In4Ga2P5As (space group No. 156) by PBEsol0 -> theoretical Eg 1.53 eV
KInCl3 (space group No. 146) by r2SCAN+D3(BJ) -> theoretical Eg 2.78 eV
MoCo3B2 (space group No. 191) by PBEsol+SOC -> theoretical Eg 0.00 eV
Hf5WZn2 (space group I4/mmm) by MS-B86bl -> theoretical Eg 0.00 eV
BiSbTe (space group No. 129) by HSE06 hybrid DFT -> theoretical Eg 0.00 eV
As4Te3 (space group No. 166) by HSE06+D3(BJ) -> theoretical Eg 0.00 eV
RhCu (space group No. 221) by HSEsol -> theoretical Eg 0.00 eV
BaCu2SnS4 (CBTS) (space group No. 23), at 4 gigapascals by r2SCAN meta-GGA -> theoretical Eg 0.93 eV [observed: BaCu2SnS4 (phase not stated) at ambient pressure: band gap = 2.0 eV (approximate experimental value)]
MgTa2O6 (magnesium tantalate) (space group No. 136), -3% strain applied along the [110] axis by HSE06 hybrid DFT -> theoretical Eg 4.55 eV [observed: unstrained MgTa2O6 (P42/mnm): band gap = 4.28 eV (absorption edge in optical transmission)]
CoAg6 (space group No. 166) by vdW-DF-C09 -> theoretical Eg 0.00 eV
Ti2PdAuGa4 (space group No. 38) by revTPSS -> theoretical Eg 0.00 eV
NiAgPd2Au2 (space group No. 156), in the unit cell of NiAgPd2In2 by HSE06 hybrid DFT -> theoretical Eg 0.00 eV
Rn (space group No. 194) by HSEsol -> theoretical Eg 5.99 eV
ZnIn2SnP4 (space group Fmm2) by SCAN -> theoretical Eg 1.00 eV
Nb2PtAl3 (space group No. 194) by HSE06 hybrid DFT -> theoretical Eg 0.00 eV
BaSr3Zr4O12 (space group No. 111), under biaxial strain of -0.5% in the (001) plane by HSE06 hybrid DFT -> theoretical Eg 5.11 eV
KNbO3 (potassium niobate) (space group No. 221), at 12 gigapascals by DFT (PBEsol) -> theoretical Eg 1.63 eV
Mn2SiGe (space group P21) by HISS -> theoretical Eg 0.00 eV
IrCu5 (space group No. 155), -2.25% (10-10) biaxial strain, out-of-plane dimension fixed by HSE12s -> theoretical Eg 0.00 eV
MoS2 (molybdenum disulfide) (space group No. 136) by HSE12 -> theoretical Eg 0.00 eV
Ag10AlCd (space group No. 12), -2.25% (010) biaxial strain, out-of-plane dimension fixed by DFT (PBEsol) -> theoretical Eg 0.00 eV
Pd2Co3In3 (space group P-62m), on the lattice of Pd2Au3In3 by PBEsol+DMFT -> theoretical Eg 0.00 eV
NiPd2 (space group No. 12), at 16 gigapascals by HSE06 hybrid DFT -> theoretical Eg 0.00 eV
UPt2Sn (space group No. 194) by WC -> theoretical Eg 0.00 eV [observed: band gap = 0 eV (ZrPt2Al type, a metal, no gap)]
GaAl2N2As (space group No. 156), +1.5% (10-10) biaxial strain, out-of-plane dimension fixed by DFT (PBEsol) -> theoretical Eg 0.00 eV
Ba2Bi2O7 (space group C2/m), -2.4% biaxial strain in the (010) plane by HSE06 hybrid DFT -> theoretical Eg 2.61 eV
C3HITe3 (space group No. 14), at 4 gigapascals by DFT-LDA -> theoretical Eg 0.49 eV
HP1-SiS2 (space group P21/c), +1.2% shear strain between [010] and [100] by N12-SX -> theoretical Eg 4.36 eV
IrPd2 (space group No. 139), at 8 gigapascals by r2SCAN meta-GGA -> theoretical Eg 0.00 eV
Y2ZrIr3 (space group No. 123), +2% (001) biaxial strain, out-of-plane dimension fixed by r2SCAN meta-GGA -> theoretical Eg 0.00 eV
Zn2LuSbO6 (space group No. 12) by PBE0 -> theoretical Eg 4.24 eV
MnPdPtO6 (space group P-31m) by revPBE0 (remark: not the ground state) -> theoretical Eg 3.02 eV